Relaxed structures from a DFT study of F on Se's site in GeSe2 (I-42d)

They can include metastable forms and reference structures, such as a clean host or a free molecule. Learned potentials proposed many of the starting structures, and made any amorphous part.

A periodic cell (FGe16Se31, charge -3), relaxed in r2SCAN+rVV10 with forces of up to 0.16 eV/Å left:
48
Lattice="-11.5864 0 0 0 -11.5864 0 -5.7932 -5.7932 9.6418" pbc="T T T"
Ge -0.065 -5.786 0.046
Se -4.404 -10.218 1.027
Se -7.227 -7.228 1.054
Se -10.118 -4.287 1.109
F -10.087 -11.258 1.154
Se -1.333 -1.402 1.155
Se -4.383 -4.34 1.326
Se -1.414 -7.03 1.445
Se -7.336 -1.382 1.466
Ge -11.257 -8.693 2.11
Ge -5.832 -8.76 2.26
Ge -11.527 -2.873 2.397
Ge -5.843 -2.881 2.505
Se -12.95 -10.043 3.449
Se -7.431 -9.991 3.464
Se -4.421 -7.355 3.534
Se -4.312 -13.017 3.623
Se -13.004 -4.291 3.591
Se -10.118 -13.066 3.713
Se -7.237 -4.338 3.747
Se -10.238 -7.069 3.753
Ge -2.858 -8.767 4.677
Ge -14.421 -14.441 4.826
Ge -8.676 -8.409 4.839
Ge -8.736 -14.527 4.994
Se -13.056 -7.21 5.837
Se -10.064 -10.072 5.902
Se -4.309 -4.346 5.899
Se -7.237 -12.995 6.041
Se -4.316 -10.149 5.983
Se -13.03 -13.044 6.143
Se -7.286 -7.199 6.258
Se -10.058 -4.331 6.288
Ge -14.51 -5.86 7.123
Ge -8.652 -11.465 7.18
Ge -14.5 -11.553 7.305
Ge -8.634 -5.776 7.844
Se -12.967 -10.018 8.331
Se -10.629 -7.474 8.275
Se -15.874 -7.4 8.261
Se -10.098 -12.9 8.407
Se -7.161 -10.082 8.388
Se -13.22 -16.034 8.508
Se -15.977 -13.05 8.465
Se -6.453 -15.629 8.632
Ge -11.577 -11.484 9.603
Ge -11.727 -5.958 9.613
Ge -17.119 -5.888 9.594

A periodic cell (FGe16Se31, charge -2, atomic moments summing to 0.7 μB), relaxed in r2SCAN+rVV10:
48
Lattice="-11.5864 0 0 0 -11.5864 0 -5.7932 -5.7932 9.6418" pbc="T T T"
Ge -5.774 -5.722 0.006
Ge -0.067 -5.719 0.022
Ge -5.893 -0.081 0.016
F -10.197 -11.209 1.111
Se -4.391 -10.18 1.122
Se -7.217 -7.211 1.153
Se -10.106 -4.282 1.153
Se -1.379 -1.482 1.202
Se -4.362 -4.338 1.31
Se -1.444 -6.999 1.364
Se -7.296 -1.421 1.387
Ge -11.295 -8.681 2.016
Ge -5.811 -8.717 2.344
Ge -11.539 -2.916 2.437
Ge -5.822 -2.891 2.493
Se -12.926 -10.017 3.44
Se -7.382 -10.038 3.502
Se -4.31 -13.042 3.641
Se -4.371 -7.318 3.587
Se -10.144 -13.055 3.691
Se -10.204 -7.107 3.67
Se -12.998 -4.321 3.663
Se -7.256 -4.324 3.713
Ge -14.391 -8.747 4.695
Ge -8.717 -8.481 4.783
Ge -14.426 -14.452 4.864
Ge -8.722 -14.486 4.944
Se -10.106 -10.085 5.931
Se -13.016 -7.219 5.905
Se -4.28 -10.15 5.963
Se -4.313 -4.346 5.983
Se -13.014 -13.015 6.113
Se -7.238 -13.005 6.059
Se -7.261 -7.206 6.114
Se -10.099 -4.294 6.215
Ge -8.665 -11.469 7.187
Ge -14.488 -5.862 7.16
Ge -14.484 -11.554 7.269
Ge -8.618 -5.75 7.533
Se -7.181 -10.04 8.345
Se -15.875 -7.428 8.254
Se -10.09 -12.908 8.431
Se -13.004 -10.074 8.423
Se -10.398 -7.322 8.376
Se -13.212 -16.012 8.535
Se -15.972 -12.975 8.467
Se -6.732 -15.812 8.673
Ge -17.198 -6.018 9.596

A periodic cell (FGe16Se31, charge -2, atomic moments summing to 0.7 μB), relaxed in r2SCAN+rVV10 with forces of up to 0.12 eV/Å left:
48
Lattice="-11.5864 0 0 0 -11.5864 0 -5.7932 -5.7932 9.6418" pbc="T T T"
Ge -11.548 -5.93 0.022
Ge -11.518 -11.297 0.349
F -9.625 -9.008 1.042
Se -7.275 -7.227 1.149
Se -7.264 -1.461 1.135
Se -1.463 -1.523 1.069
Se -4.432 -10.147 1.22
Se -10.156 -4.381 1.181
Se -4.372 -4.33 1.153
Se -1.156 -7.506 1.26
Ge -11.071 -9.094 2.18
Ge -11.657 -2.917 2.316
Ge -5.871 -8.678 2.405
Ge -5.809 -2.876 2.356
Se -10.199 -13.062 3.544
Se -7.256 -4.328 3.546
Se -4.357 -13.036 3.565
Se -13.174 -10.141 3.567
Se -7.287 -10.136 3.617
Se -4.419 -7.242 3.59
Se -13.049 -4.373 3.587
Se -10.152 -7.343 3.698
Ge -8.727 -2.9 4.747
Ge -2.918 -8.706 4.76
Ge -2.921 -2.916 4.761
Ge -8.67 -8.665 4.87
Se -13.077 -13.019 5.938
Se -10.123 -4.409 5.916
Se -7.277 -13.073 5.971
Se -10.082 -10.203 6.043
Se -13.111 -7.206 5.98
Se -4.362 -4.332 5.985
Se -4.388 -10.028 6.104
Se -7.228 -7.297 6.155
Ge -14.505 -11.547 7.142
Ge -14.551 -5.805 7.245
Ge -8.685 -11.659 7.259
Ge -8.656 -5.751 7.251
Se -15.884 -13.03 8.32
Se -13.106 -15.89 8.402
Se -13.008 -10.173 8.38
Se -10.209 -7.172 8.382
Se -7.321 -15.898 8.495
Se -10.13 -13.099 8.466
Se -7.227 -10.266 8.49
Se -16.003 -7.075 8.538
Ge -11.657 -17.327 9.589
Ge -11.589 -11.615 9.611

A periodic cell (FGe16Se31, charge -3), relaxed in r2SCAN+rVV10:
48
Lattice="-11.5864 0 0 0 -11.5864 0 -5.7932 -5.7932 9.6418" pbc="T T T"
F -10.367 -11.322 0.802
Se -1.475 -6.867 1.105
Se -4.374 -4.357 1.07
Se -7.204 -1.393 1.118
Se -4.33 -10.125 1.348
Se -7.288 -7.161 1.308
Se -10.074 -4.285 1.367
Se -1.49 -1.551 1.457
Ge -11.368 -8.594 1.815
Ge -5.783 -2.891 2.313
Ge -5.821 -8.638 2.447
Ge -11.55 -2.95 2.605
Se -12.926 -9.914 3.266
Se -4.329 -13.096 3.567
Se -7.37 -10.034 3.57
Se -10.252 -7.133 3.56
Se -7.22 -4.294 3.551
Se -10.129 -13.015 3.746
Se -4.364 -7.221 3.666
Se -12.976 -4.401 3.828
Ge -14.285 -8.641 4.666
Ge -8.907 -8.599 4.742
Ge -8.554 -14.388 4.885
Ge -2.965 -2.971 4.886
Se -4.191 -10.19 5.736
Se -7.335 -7.19 5.876
Se -13.084 -13.034 5.974
Se -10.147 -10.152 6
Se -13.04 -7.213 6.041
Se -4.329 -4.373 6.14
Se -10.007 -4.257 6.091
Se -7.234 -12.976 6.167
Ge -14.474 -11.537 7.165
Ge -8.621 -5.774 7.251
Ge -8.687 -11.469 7.509
Ge -14.532 -5.922 7.541
Se -6.843 -9.724 8.144
Se -16.316 -7.844 8.11
Se -12.849 -15.77 8.333
Se -10.413 -13.148 8.302
Se -13.058 -10.11 8.424
Se -15.934 -12.847 8.482
Se -10.085 -7.149 8.505
Se -7.055 -16.147 8.597
Ge -5.837 -6.39 9.525
Ge -11.56 -17.219 9.632
Ge -11.655 -11.655 9.584
Ge -5.792 -11.271 9.591

A periodic cell (FGe16Se31, charge -1), relaxed in r2SCAN+rVV10:
48
Lattice="-11.5864 0 0 0 -11.5864 0 -5.7932 -5.7932 9.6418" pbc="T T T"
Ge -5.824 -11.556 0.05
F -10.512 -11.134 1.043
Se -4.372 -10.105 1.221
Se -7.224 -7.201 1.178
Se -10.147 -4.301 1.167
Se -4.364 -4.32 1.235
Se -1.499 -1.599 1.241
Se -1.456 -7.02 1.313
Se -7.229 -1.425 1.292
Ge -11.264 -8.617 2.04
Ge -5.814 -8.646 2.421
Ge -11.584 -2.968 2.467
Ge -5.799 -2.899 2.472
Se -12.882 -9.989 3.424
Se -7.377 -10.014 3.56
Se -4.344 -7.251 3.639
Se -10.173 -13.052 3.651
Se -4.324 -13.056 3.661
Se -10.214 -7.038 3.714
Se -13.013 -4.386 3.72
Se -7.265 -4.34 3.659
Ge -14.364 -8.738 4.691
Ge -8.773 -8.493 4.774
Ge -14.448 -14.484 4.876
Ge -8.686 -14.446 4.862
Se -4.271 -10.157 5.918
Se -7.248 -12.985 6.031
Se -10.137 -10.077 5.951
Se -13.018 -7.238 5.991
Se -13.026 -13.022 6.075
Se -7.251 -7.199 6.08
Se -4.325 -4.353 6.052
Se -10.086 -4.242 6.188
Ge -14.491 -11.564 7.231
Ge -8.693 -11.48 7.185
Ge -14.493 -5.862 7.218
Ge -8.645 -5.743 7.308
Se -7.191 -10.047 8.307
Se -15.89 -7.454 8.291
Se -10.1 -12.939 8.426
Se -13.035 -10.104 8.423
Se -13.183 -15.979 8.547
Se -15.959 -12.972 8.457
Se -10.144 -7.179 8.474
Se -7.098 -16.021 8.591
Ge -11.582 -11.536 9.629
Ge -5.874 -11.516 9.629
Ge -5.803 -6.171 9.553

A periodic cell (FGe32Se63, charge -3), relaxed in r2SCAN+rVV10:
96
Lattice="0 -11.5864 -9.6418 -11.5864 0 -9.6418 11.5864 0 -9.6418" pbc="T T T"
Se -1.421 -10.082 -25.422
Ge -2.84 -8.76 -24.174
Se -4.37 -10.086 -22.876
Se 1.424 -10.116 -22.95
Se -1.473 -7.244 -22.931
Ge -2.975 -11.576 -21.701
Ge 2.827 -11.56 -21.725
Ge 2.926 -5.802 -21.669
Ge 8.676 -11.54 -21.137
Se -1.519 -10.157 -20.48
Se -4.365 -7.211 -20.482
Se 1.443 -7.226 -20.475
Se -1.481 -4.369 -20.49
Se -7.343 -10.157 -20.446
Se 4.248 -10.203 -20.418
Ge -5.865 -11.579 -19.258
Ge -0.035 -5.807 -19.288
Se 7.227 -10.263 -18.237
Se -1.373 -1.384 -18.202
F -10.088 -11.235 -18.091
Se -4.427 -10.116 -18.083
Se 1.372 -10.129 -18.094
Se 4.404 -7.275 -18.107
Se -7.257 -7.2 -18.114
Se -1.47 -7.241 -18.055
Se 1.389 -4.347 -18.078
Se -4.373 -4.381 -17.987
Ge 5.866 -8.773 -16.97
Ge -5.864 -8.668 -16.864
Ge -0.06 -2.871 -16.914
Ge -0.059 -8.712 -16.834
Ge -5.839 -2.919 -16.838
Ge 5.803 -2.866 -16.806
Se 4.345 -10.128 -15.756
Se -7.404 -10.052 -15.733
Se -4.362 -7.293 -15.667
Se 1.436 -7.27 -15.685
Se 7.226 -7.327 -15.691
Se -1.476 -4.321 -15.677
Se 4.319 -4.323 -15.654
Se -4.346 -1.472 -15.686
Se 1.375 -1.477 -15.652
Se -1.484 -10.144 -15.611
Se -7.264 -4.374 -15.625
Se -10.247 -7.134 -15.518
Ge 2.946 -8.677 -14.499
Ge -8.767 -8.553 -14.471
Ge -8.702 -2.909 -14.454
Ge -2.924 -2.899 -14.454
Ge 2.816 -2.924 -14.451
Ge -3.004 -8.776 -14.365
Se 1.501 -10.149 -13.345
Se -1.506 -7.265 -13.28
Se 4.324 -7.217 -13.255
Se -4.353 -4.355 -13.252
Se 7.279 -4.349 -13.318
Se 4.247 -1.452 -13.289
Se -7.208 -1.436 -13.349
Se 1.43 -4.384 -13.219
Se -10.111 -4.334 -13.194
Se -1.512 -1.447 -13.229
Se -4.35 -10.189 -13.137
Se -7.227 -7.31 -13.136
Ge -2.887 -5.792 -12.051
Ge 8.676 -5.81 -12.086
Ge 2.87 -5.813 -11.942
Se 6.816 -1.687 -11.01
Se -10.05 -1.561 -11.002
Se -1.416 -4.348 -10.911
Se 4.433 -4.28 -10.932
Se 1.381 -1.427 -10.879
Se 1.345 -7.317 -10.823
Se -4.347 -7.215 -10.849
Se -7.254 -4.341 -10.795
Se -4.41 -1.424 -10.827
Se -0.677 -9.801 -10.603
Ge 5.786 -5.744 -9.652
Ge 5.683 -0.182 -9.68
Ge -11.311 -0.055 -9.677
Ge -5.768 -5.772 -9.625
Ge -0.08 -5.826 -9.59
Ge -0.057 -0.01 -9.649
Se 1.418 -4.275 -8.55
Se -4.359 -4.321 -8.386
Se -7.254 -1.442 -8.362
Se -1.47 -1.445 -8.409
Se 4.249 -1.443 -8.259
Se -1.452 -6.992 -8.148
Ge 0.231 -8.735 -7.531
Ge -0.023 -2.932 -7.239
Se -1.527 -4.293 -6.026
Se 1.395 -1.493 -5.994
Se -4.399 -1.413 -5.921
Ge -2.837 -2.771 -4.716
Se -1.528 -1.374 -3.417
Ge 2.918 -0.031 -2.476

A periodic cell (FGe32Se63, charge -2, atomic moments summing to 0.7 μB), relaxed in r2SCAN+rVV10:
96
Lattice="0 -11.5864 -9.6418 -11.5864 0 -9.6418 11.5864 0 -9.6418" pbc="T T T"
Se -1.421 -10.056 -25.472
Ge -2.829 -8.739 -24.196
Se 1.427 -10.128 -22.971
Se -1.454 -7.227 -22.961
Se -4.348 -10.085 -22.91
Ge -2.958 -11.561 -21.714
Ge 2.84 -11.545 -21.722
Ge 8.717 -11.46 -21.424
Se -1.497 -10.143 -20.493
Se -4.36 -7.237 -20.511
Se 1.445 -7.237 -20.494
Se -1.468 -4.379 -20.489
Se -7.359 -10.18 -20.435
Se 4.27 -10.161 -20.444
Ge -5.847 -11.585 -19.267
Ge -0.045 -11.579 -19.291
Ge -0.013 -5.813 -19.291
F -10.183 -11.255 -18.137
Se 7.216 -10.2 -18.135
Se -4.406 -10.121 -18.095
Se 1.391 -10.128 -18.082
Se -7.263 -7.232 -18.117
Se -1.46 -7.241 -18.069
Se 4.372 -7.249 -18.088
Se -4.37 -4.357 -18.079
Se 1.429 -4.386 -18.062
Se -1.395 -1.513 -18.126
Ge -5.853 -8.687 -16.88
Ge 5.828 -8.711 -16.911
Ge -0.021 -2.953 -16.856
Ge -0.045 -8.702 -16.848
Ge 5.801 -2.882 -16.831
Se -7.364 -10.08 -15.723
Se 4.334 -10.126 -15.725
Se -4.369 -7.255 -15.712
Se 1.427 -7.271 -15.656
Se 7.214 -7.277 -15.655
Se -7.263 -4.368 -15.686
Se -4.333 -1.478 -15.718
Se -1.494 -10.121 -15.635
Se -10.235 -7.172 -15.603
Se -1.469 -4.368 -15.625
Se 4.341 -4.334 -15.644
Se 1.402 -1.502 -15.636
Ge 2.908 -8.704 -14.476
Ge -8.769 -8.577 -14.51
Ge -2.921 -2.9 -14.459
Ge -2.987 -8.707 -14.429
Ge 2.873 -2.913 -14.434
Se -7.219 -1.441 -13.353
Se 1.473 -10.161 -13.29
Se -10.108 -4.368 -13.26
Se -4.364 -4.357 -13.271
Se 7.269 -4.33 -13.258
Se -1.507 -1.425 -13.262
Se -4.383 -10.133 -13.229
Se -7.241 -7.313 -13.181
Se -1.511 -7.277 -13.239
Se 4.307 -7.247 -13.238
Se 1.444 -4.366 -13.226
Se 4.291 -1.449 -13.235
Ge -8.667 -5.812 -12.053
Ge 8.691 -5.82 -12.088
Ge -8.682 -0.057 -12.101
Ge -2.907 -5.778 -12.045
Ge 2.852 -5.831 -11.994
Se -10.066 -1.629 -11.02
Se 4.349 -4.357 -10.876
Se -1.437 -4.312 -10.932
Se 7.063 -1.507 -10.908
Se -4.397 -1.418 -10.851
Se 1.407 -1.413 -10.865
Se -4.352 -7.206 -10.831
Se 1.36 -7.249 -10.803
Se -7.272 -4.347 -10.81
Se -0.925 -10.013 -10.566
Ge 5.786 -5.795 -9.66
Ge -11.393 -0.226 -9.671
Ge 5.723 -0.069 -9.654
Ge -5.79 -5.768 -9.623
Ge -0.082 -5.753 -9.602
Se 1.419 -4.238 -8.534
Se -4.354 -4.329 -8.406
Se -7.248 -1.453 -8.384
Se 4.288 -1.454 -8.364
Se -1.47 -1.418 -8.409
Se -1.461 -6.98 -8.216
Ge 0.211 -8.736 -7.612
Ge -0.025 -2.897 -7.234
Ge 5.765 -2.917 -7.24
Se -1.503 -4.295 -6.023
Se 1.414 -1.472 -5.999
Se -4.386 -1.429 -5.955
Ge 2.893 -2.916 -4.841
Ge -2.866 -2.814 -4.748
Se -1.498 -1.382 -3.505

A periodic cell (FGe16Se31, charge -3), relaxed in r2SCAN+rVV10 with forces of up to 0.13 eV/Å left:
48
Lattice="-11.5864 0 0 0 -11.5864 0 -5.7932 -5.7932 9.6418" pbc="T T T"
Ge -11.561 -6.069 0.138
Ge -11.428 -11.309 0.377
F -9.477 -8.997 1.032
Se -1.437 -1.543 1.036
Se -7.272 -7.226 1.107
Se -4.372 -4.309 1.133
Se -7.288 -1.45 1.15
Se -4.442 -10.152 1.239
Se -10.153 -4.416 1.182
Se -1.005 -7.697 1.454
Ge -11.652 -2.942 2.29
Ge -10.718 -9.257 2.385
Ge -5.886 -8.664 2.41
Ge -5.822 -2.877 2.356
Se -10.201 -13.086 3.541
Se -4.339 -13.034 3.53
Se -13.346 -10.137 3.531
Se -7.269 -4.335 3.549
Se -4.502 -7.213 3.639
Se -13.034 -4.387 3.593
Se -7.286 -10.102 3.655
Se -9.977 -7.211 3.775
Ge -2.92 -2.926 4.746
Ge -3.032 -8.758 4.762
Ge -8.725 -2.901 4.766
Ge -8.593 -8.578 4.966
Se -13.101 -13.006 5.924
Se -7.259 -13.049 5.948
Se -13.162 -7.252 5.92
Se -10.114 -4.372 5.977
Se -4.357 -4.34 5.981
Se -10.042 -10.137 6.106
Se -4.473 -10.029 6.205
Se -7.147 -7.321 6.351
Ge -14.56 -11.568 7.154
Ge -14.534 -5.829 7.222
Ge -8.667 -11.659 7.273
Ge -8.625 -5.72 7.303
Se -15.882 -13.082 8.346
Se -13.007 -10.197 8.339
Se -13.099 -15.898 8.369
Se -10.217 -7.146 8.387
Se -10.119 -13.108 8.463
Se -15.982 -7.101 8.492
Se -7.335 -15.897 8.607
Se -7.225 -10.356 8.603
Ge -11.67 -17.316 9.597
Ge -11.575 -11.614 9.594

A periodic cell (FGe16Se31, charge -3), relaxed in r2SCAN+rVV10 with forces of up to 0.12 eV/Å left:
48
Lattice="-11.5864 0 0 0 -11.5864 0 -5.7932 -5.7932 9.6418" pbc="T T T"
Ge -11.175 -11.507 0.295
Se -7.15 -7.118 0.998
Se -1.396 -1.556 1.014
Se -4.366 -10.165 1.078
Se -10.175 -4.49 1.074
Se -1.618 -7.087 1.412
Se -4.217 -4.376 1.442
Se -7.191 -1.447 1.377
F -10.548 -9.204 1.666
Ge -5.836 -8.679 2.232
Ge -11.643 -2.983 2.263
Ge -5.705 -2.902 2.518
Ge -11.693 -8.319 2.695
Se -7.46 -10.018 3.321
Se -10.173 -13.135 3.476
Se -12.933 -10.099 3.619
Se -4.384 -7.382 3.592
Se -4.28 -13.038 3.724
Se -12.958 -4.343 3.681
Se -7.228 -4.343 3.656
Se -10.162 -6.981 3.864
Ge -8.633 -8.556 4.785
Ge -8.744 -2.909 4.804
Ge -14.346 -14.433 4.937
Ge -2.989 -8.857 4.859
Se -7.268 -12.968 5.837
Se -10.055 -10.104 5.882
Se -13.111 -7.286 5.886
Se -4.323 -10.319 6.032
Se -4.262 -4.382 5.967
Se -7.203 -7.228 6.088
Se -13.06 -13.009 6.23
Se -10.066 -4.296 6.175
Ge -8.65 -11.551 7.133
Ge -14.562 -5.956 7.213
Ge -8.584 -5.743 7.454
Ge -14.513 -11.605 7.748
Se -12.567 -9.77 8.307
Se -16.019 -7.371 8.289
Se -10.271 -7.354 8.317
Se -16.396 -13.427 8.37
Se -10.056 -12.918 8.446
Se -7.219 -10.193 8.411
Se -13.157 -16.096 8.491
Se -6.987 -15.924 8.496
Ge -5.876 -11.792 9.596
Ge -11.45 -11.324 9.582
Ge -11.611 -5.919 9.616

A periodic cell (FGe16Se31, charge -2, atomic moments summing to 0.7 μB), relaxed in r2SCAN+rVV10 with forces of up to 0.23 eV/Å left:
48
Lattice="-11.5864 0 0 0 -11.5864 0 -5.7932 -5.7932 9.6418" pbc="T T T"
Ge -11.576 -5.935 0.06
Ge -11.545 -11.341 0.418
F -9.736 -9.044 0.95
Se -1.495 -1.576 1.078
Se -4.386 -10.154 1.235
Se -7.25 -7.258 1.163
Se -10.177 -4.401 1.226
Se -4.355 -4.338 1.168
Se -7.262 -1.466 1.196
Se -1.2 -7.512 1.288
Ge -11.102 -9.076 2.198
Ge -5.824 -8.683 2.427
Ge -11.674 -2.934 2.353
Ge -5.803 -2.905 2.39
Se -10.204 -13.07 3.562
Se -4.345 -13.083 3.613
Se -13.14 -10.137 3.622
Se -7.284 -10.128 3.608
Se -4.414 -7.224 3.636
Se -7.267 -4.346 3.583
Se -10.154 -7.343 3.702
Se -13.032 -4.387 3.664
Ge -2.921 -8.702 4.789
Ge -2.924 -2.953 4.841
Ge -8.745 -2.92 4.777
Ge -8.659 -8.664 4.887
Se -7.282 -13.08 5.981
Se -13.077 -13.039 5.989
Se -13.125 -7.209 6.027
Se -10.112 -4.451 5.966
Se -10.112 -10.166 6.055
Se -4.385 -10.025 6.144
Se -4.386 -4.362 6.064
Se -7.198 -7.332 6.199
Ge -14.509 -11.552 7.183
Ge -8.693 -11.642 7.241
Ge -14.561 -5.824 7.312
Ge -8.635 -5.784 7.293
Se -15.889 -13.024 8.376
Se -13.003 -10.163 8.399
Se -10.182 -7.215 8.406
Se -13.071 -15.937 8.452
Se -7.315 -15.921 8.549
Se -10.114 -13.083 8.477
Se -7.239 -10.269 8.501
Se -16.024 -7.1 8.593
Ge -11.617 -17.369 9.638
Ge -11.582 -11.616 9.627

A periodic cell (FGe16Se31, charge -2, atomic moments summing to 0.7 μB), relaxed in r2SCAN+rVV10 with forces of up to 0.17 eV/Å left:
48
Lattice="-11.5864 0 0 0 -11.5864 0 -5.7932 -5.7932 9.6418" pbc="T T T"
Ge -5.798 -5.786 0.012
Ge -11.607 -5.874 0.104
Ge -11.334 -11.122 0.293
Se -4.357 -10.127 1.229
Se -7.247 -7.24 1.193
Se -4.341 -4.34 1.218
Se -1.482 -1.512 1.162
Se -7.205 -1.433 1.178
Se -1.368 -7.343 1.328
Se -10.185 -4.379 1.27
Ge -11.446 -9.069 2.296
Ge -5.819 -8.688 2.418
Ge -11.699 -2.885 2.369
Ge -5.761 -2.856 2.409
Se -10.187 -13.065 3.592
Se -4.337 -13.013 3.64
Se -7.308 -10.114 3.582
Se -10.191 -7.344 3.644
Se -4.392 -7.248 3.632
Se -7.22 -4.283 3.602
Se -13.158 -10.148 3.711
Se -13.02 -4.347 3.715
Ge -14.496 -14.482 4.846
Ge -8.701 -14.454 4.805
Ge -14.512 -8.667 4.872
Ge -8.692 -8.637 4.85
Se -7.248 -13.012 6
Se -10.093 -10.164 6.042
Se -13.094 -7.191 6.047
Se -10.079 -4.403 5.971
Se -4.348 -4.323 6.048
Se -13.102 -12.994 6.069
Se -7.209 -7.287 6.118
Se -4.409 -10.021 6.162
Ge -8.678 -11.608 7.266
Ge -14.542 -11.52 7.26
Ge -14.528 -5.773 7.324
Ge -8.594 -5.746 7.286
Se -12.965 -15.908 8.397
Se -10.112 -7.194 8.427
Se -7.25 -15.848 8.454
Se -15.92 -13.002 8.451
Se -10.146 -13.039 8.464
Se -7.247 -10.212 8.522
Se -13.031 -10.126 8.459
Se -15.961 -7.072 8.624
F -15.872 -15.628 9.439
Ge -11.566 -17.347 9.618

A periodic cell (FGe16Se31, charge -2, net moment 1 μB), relaxed in HSE06 with forces of up to 0.12 eV/Å left:
48
Lattice="-11.5864 0 0 0 -11.5864 0 -5.7932 -5.7932 9.6418" pbc="T T T"
Ge -5.784 -5.729 0.002
Ge -0.062 -5.717 0.027
Ge -5.884 -0.074 0.013
F -10.207 -11.222 1.108
Se -4.402 -10.176 1.126
Se -7.213 -7.229 1.136
Se -10.127 -4.271 1.151
Se -1.365 -1.479 1.202
Se -4.384 -4.335 1.296
Se -1.425 -6.974 1.395
Se -7.279 -1.412 1.383
Ge -11.306 -8.676 2.028
Ge -5.807 -8.711 2.348
Ge -11.549 -2.916 2.444
Ge -5.814 -2.882 2.493
Se -12.948 -10.021 3.408
Se -7.37 -10.009 3.521
Se -4.301 -13.046 3.64
Se -4.366 -7.318 3.587
Se -10.143 -13.071 3.695
Se -10.237 -7.118 3.695
Se -13.015 -4.321 3.654
Se -7.233 -4.305 3.73
Ge -14.386 -8.743 4.681
Ge -8.718 -8.472 4.789
Ge -14.437 -14.464 4.859
Ge -8.712 -14.48 4.944
Se -10.085 -10.09 5.917
Se -13.02 -7.216 5.897
Se -4.266 -10.139 5.952
Se -4.308 -4.351 5.986
Se -13.033 -13.044 6.121
Se -7.25 -13.002 6.074
Se -7.276 -7.219 6.146
Se -10.072 -4.298 6.208
Ge -8.666 -11.463 7.191
Ge -14.489 -5.87 7.152
Ge -14.491 -11.56 7.25
Ge -8.617 -5.74 7.553
Se -15.887 -7.421 8.238
Se -7.17 -10.054 8.342
Se -10.092 -12.894 8.43
Se -13.016 -10.104 8.415
Se -10.398 -7.308 8.362
Se -13.202 -16.032 8.522
Se -15.967 -12.962 8.471
Se -6.716 -15.821 8.676
Ge -17.186 -6.02 9.601

A periodic cell (FGe16Se31, charge -3), relaxed in HSE06:
48
Lattice="-11.5864 0 0 0 -11.5864 0 -5.7932 -5.7932 9.6418" pbc="T T T"
Ge -0.055 -5.753 0.032
Se -4.427 -10.231 1.006
Se -7.212 -7.217 1.077
Se -10.117 -4.276 1.127
Se -1.288 -1.403 1.145
F -10.07 -11.265 1.176
Se -4.41 -4.329 1.316
Se -1.392 -6.996 1.437
Se -7.33 -1.384 1.474
Ge -11.26 -8.686 2.106
Ge -5.826 -8.757 2.254
Ge -11.523 -2.875 2.405
Ge -5.849 -2.88 2.509
Se -12.974 -10.025 3.427
Se -7.401 -9.964 3.499
Se -4.403 -7.364 3.499
Se -4.311 -13.042 3.621
Se -13.021 -4.283 3.569
Se -10.115 -13.097 3.727
Se -10.244 -7.09 3.77
Se -7.229 -4.323 3.763
Ge -2.862 -8.761 4.662
Ge -14.423 -14.447 4.822
Ge -8.682 -8.401 4.856
Ge -8.739 -14.547 5.007
Se -13.075 -7.212 5.809
Se -10.049 -10.093 5.903
Se -4.303 -4.362 5.892
Se -4.3 -10.155 5.961
Se -13.052 -13.021 6.107
Se -7.256 -13.009 6.055
Se -7.312 -7.194 6.276
Se -10.056 -4.359 6.279
Ge -14.511 -5.871 7.104
Ge -8.648 -11.468 7.189
Ge -14.505 -11.549 7.281
Ge -8.667 -5.777 7.87
Se -15.873 -7.396 8.243
Se -10.642 -7.458 8.261
Se -10.087 -12.883 8.43
Se -12.973 -10.054 8.354
Se -7.169 -10.064 8.374
Se -13.239 -16.061 8.504
Se -15.988 -13.007 8.453
Se -6.418 -15.637 8.679
Ge -11.577 -11.486 9.614
Ge -11.749 -5.971 9.604
Ge -17.068 -5.885 9.609

A periodic cell (FGe16Se31, charge -2, net moment 1 μB), relaxed in DD-RSH-CAM with forces of up to 0.43 eV/Å left:
48
Lattice="-11.5864 0 0 0 -11.5864 0 -5.7932 -5.7932 9.6418" pbc="T T T"
Ge -5.784 -5.731 0
Ge -0.062 -5.717 0.022
Ge -5.886 -0.077 0.01
F -10.217 -11.23 1.104
Se -4.413 -10.176 1.123
Se -7.205 -7.232 1.133
Se -10.138 -4.27 1.149
Se -1.357 -1.479 1.201
Se -4.395 -4.333 1.294
Se -1.416 -6.975 1.392
Se -7.274 -1.411 1.384
Ge -11.304 -8.681 2.031
Ge -5.806 -8.709 2.351
Ge -11.547 -2.913 2.448
Ge -5.813 -2.879 2.497
Se -12.949 -10.021 3.41
Se -7.365 -10.004 3.526
Se -4.301 -13.046 3.642
Se -4.366 -7.319 3.589
Se -10.14 -13.07 3.693
Se -10.238 -7.12 3.697
Se -13.012 -4.316 3.655
Se -7.231 -4.301 3.73
Ge -14.387 -8.744 4.679
Ge -8.719 -8.474 4.787
Ge -14.439 -14.466 4.855
Ge -8.712 -14.481 4.939
Se -10.076 -10.091 5.918
Se -13.03 -7.215 5.894
Se -4.26 -10.137 5.953
Se -4.301 -4.353 5.986
Se -13.043 -13.045 6.117
Se -7.261 -13 6.071
Se -7.29 -7.216 6.148
Se -10.061 -4.303 6.206
Ge -14.49 -11.558 7.25
Ge -8.664 -11.462 7.195
Ge -14.489 -5.87 7.155
Ge -8.62 -5.741 7.562
Se -15.888 -7.415 8.241
Se -7.169 -10.055 8.345
Se -10.091 -12.89 8.43
Se -13.018 -10.109 8.418
Se -10.404 -7.309 8.357
Se -13.201 -16.036 8.522
Se -15.962 -12.956 8.471
Se -6.706 -15.823 8.673
Ge -17.183 -6.018 9.604
